LiInCl2 in R-3m, under an applied pressure of 9 GPa / r²SCAN / unit-cell edge length a 3.431 Å / c-axis lattice parameter 21.61 Å / density 4.358 g/cm³ / mean nearest-neighbor separation 2.549 Å / average In-site bond length (6 nearest neighbors) 2.992 Å
Ga2AsCl in P-6m2, same cell size and shape as Ga2PCl / rev-vdW-DF2 / density of states within about 0.2 eV of the Fermi energy 0.350 states/eV per atom
LuAl3O6 in R3 / SevenNet-0 (machine-learned potential) / GH 97.62 GPa / Young's modulus E in the Hill approximation 250.0 GPa / elastic tensor component C11 360.1 GPa / elastic tensor component C12 157.1 GPa / elastic tensor component C13 102.7 GPa / elastic tensor component C33 285.7 GPa
ordered CdSe0.25Te0.75 in Cm, +1.2% equibiaxial strain in (100) / HSE06@PBE / calculated bandgap energy 1.14 eV
tetragonal BiOCl in P4/nmm / PET-OMat-S+D3(BJ) (machine-learned potential) / lowest zone-center optical phonon frequency (negative if imaginary) 72.14 cm^-1
ScTaO4 in P-4m2, under an applied pressure of 10 GPa / HSE03 / calculated Eg (direct) 4.247 eV
CaCO3 in Pnma / AM05 / calculated Eg (direct) 4.746 eV
Rh2O3(II)-type In2O3 / mBJ / calculated bandgap energy 2.90 eV; vs experimental value: In2O3 (Ia-3): band gap 2.8 eV (indirect)
ordered Hf0.5Zr0.5NF in P-4m2, uniaxial strain ε = +1% along [110] / GGA-PBEsol / lowest zone-center optical phonon frequency (negative if imaginary) 102.7 cm^-1 / orientationally averaged electronic relative permittivity εr,∞ 6.450
rutile HfO2, -2% equibiaxial strain in (001) / LDA / calculated bandgap energy 3.85 eV; vs experimental value: unstrained HfO2 (monoclinic, P21/c): band gap 5.7 eV
Ca2Si2AsP2Cl3 in Cm / MACE-MPA-0 (machine-learned potential) / lowest zone-center optical phonon frequency (negative if imaginary) -117.5 cm^-1
NiSi in Pmmn, +1.2% equibiaxial strain in (010) / LDA / density of states within about 0.2 eV of the Fermi energy 0.279 states/eV per atom / ⟨vF⟩ 5.896 10⁵ m/s / strain energy 2.591 meV atom⁻¹ / half-trace of the in-plane stress tensor (compression negative) 2.800 GPa
RuPdGe in P4/nmm / GGA-PBEsol / density of states within about 0.2 eV of the Fermi energy 1.224 states/eV per atom / DOS spin polarization near EF -0.65 %
GeSc2Se2Te2 in Imm2 / HSE / calculated bandgap energy 0.98 eV
Hg2STe in P-4m2, +0.5% biaxial strain in the (001) plane / r²SCAN / unit-cell edge length a 4.456 Å / c-axis lattice parameter 6.178 Å / density 7.593 g/cm³ / mean nearest-neighbor separation 2.666 Å / minimum first-shell coordination distance d_min of S 2.617 Å / maximum first-shell bond length around sulfur 2.617 Å
Ti2CO2 in I-4m2, under an applied pressure of 9 GPa / GGA-PBE / cell volume per atom 11.7 Å³ per atom
Sn3STe2 in P-3m1 / SevenNet-0 (machine-learned potential) (remark: without LO-TO splitting) / maximum zone-center phonon frequency (no LO-TO splitting) 185 cm^-1
LiIn in Pm-3m / GGA-PBEsol / cell volume per atom 18.6 Å³ per atom; vs experimental value: LiIn (Fd-3m): volume 19.53 Å³/atom (diffraction)
BN, sheet, strained -1% along both in-plane axes / GGA-PBEsol / mean nearest-neighbor separation 1.432 Å / vertical height h between the lowest and highest atoms 0.000 Å / minimum first-shell coordination distance d_min of B 1.432 Å / maximum first-shell bond length around boron 1.432 Å
Ge3Si2C in Imm2 / PBE+D3(BJ) / density of states within about 0.2 eV of the Fermi energy 0.086 states/eV per atom
Mg8S7Se in P3m1 / r²SCAN / calculated bandgap energy 3.25 eV
rock-salt NaBr in Fm-3m / HSE06@PBE / calculated bandgap energy 5.15 eV; vs experimental value: band gap 7.4 eV
WTi2VO8 in Pmmm, uniaxial strain ε = -1.5% along [100] / SevenNet-0 (machine-learned potential) (remark: doubtful: it relaxed to a cell whose proportions differ from the given one's by over 8%) / cell volume per atom 11.1 Å³ per atom
ordered CdSe0.4Te0.6 in Cm / WC / electron effective mass 0.05 m_0
MoWCO in P3m1 / GGA-PBE / density 10.38 g/cm³ / mean nearest-neighbor separation 2.018 Å / unit-cell edge length a 2.979 Å / c-axis lattice parameter 6.408 Å / average Mo-site bond length (4 nearest neighbors) 2.084 Å
BaAl2SnO6 in R3 / GGA-PBE / formation energy per atom -2.36 eV atom⁻¹
ordered Hf0.25Zr0.75N in Pm-3m / GGA-PBEsol (remark: without LO-TO splitting) / maximum zone-center phonon frequency (no LO-TO splitting) 510 cm^-1
BeMnSeS in Pmm2 / SevenNet-l3i5 (machine-learned potential) (remark: not the ground state) / bulk modulus 77 GPa
WNb in Pm-3m / GGA-PBE / density of states within about 0.2 eV of the Fermi energy 0.620 states/eV per atom / ⟨vF⟩ 7.783 10⁵ m/s / GH 80.40 GPa / Young's modulus E in the Hill approximation 216.5 GPa / elastic tensor component C11 374.8 GPa / elastic tensor component C12 164.2 GPa
Ga3As2Sb in P3m1 / GGA-PBEsol (remark: doubtful: the k-mesh, or the interpolation on it, may be too coarse) / polycrystalline P-wave velocity 4.390 km/s / polycrystalline transverse sound velocity 2.429 km/s / elastic-constant Debye temperature TD 276.9 K
VNb2TaC4 in R3m / MACE-MPA-0 (machine-learned potential) / bulk modulus 321 GPa
Na2ScBiSb in P4/nmm, +2.4% equibiaxial strain in (001) / GGA-PBEsol / density of states within about 0.2 eV of the Fermi energy 0.905 states/eV per atom / half-trace of the in-plane stress tensor (compression negative) 2.038 GPa